At the DFT (PBEsol) level, CaGeO3 perovskite (Pnma) (-0.75% biaxial strain in the (100) plane) shows a lowest ω_opt(Γ) (< 0 if imaginary) of 143.4 cm-1, a mean high-frequency relative permittivity of 4.517 and a static refractive index n(0) averaged over directions of 2.125. According to HISS, ZrVB₄ (Immm) has a near-Fermi-level density of states (DOS, window half-width ≈ 0.2 eV) of 0.226 states/eV per atom. According to DFT (PBEsol), rhombohedral LaCuO₃ has an atomic volume of 11.3 Å^3/atom. Measurements on it find a volume of 11.54 Å³/atom (diffraction). According to r2SCAN meta-GGA, Te (P3₁21) (at 2 GPa) has a cell length a of 4.368 Å, a cell length c of 5.953 Å, a density of 6.463 g/cm^3, a mean nearest-neighbor separation of 2.864 Å, a shortest Te–neighbor distance in the first coordination shell of 2.864 Å and a longest Te–neighbour distance in the first coordination sphere of 2.864 Å. When Te (hexagonal-rhombohedral, P3121) at ambient pressure is measured, the density is 6.24 g/cm³ (293 K). When Te (selenium type, hexagonal, P3121) at ambient pressure is measured, a = 4.457, c = 5.929 Å. According to PET-MAD-S 1.6 (machine-learned potential), TaTiMo₁₀ (P1̄) has a lowest ω_opt(Γ) (< 0 if imaginary) of 118.4 cm-1. At the LAK level, L21 MnCo₂Ge (+1.6% uniaxial strain along [111]) shows a net magnetic moment μ of 1.28 μB/atom. As measured, unstrained MnCo2Ge (Fm-3m) has a saturation moment per atom of 1.33 μB (bulk). According to vdW-DF, VO₃ (R3̄m) has a near-Fermi-level density of states (DOS, window half-width ≈ 0.4 eV) of 0.586 states/eV per atom and a highest spin moment of any atom of 0.000 Bohr magnetons. At the r2SCAN meta-GGA level, TaCuNi (P63/mmc) shows a density of 12.58 g/cm^3, a mean nearest-neighbor separation of 2.488 Å, a cell length a of 4.257 Å, a cell length c of 5.098 Å and an average distance from the Cu site to its 14 nearest neighbors of 2.737 Å.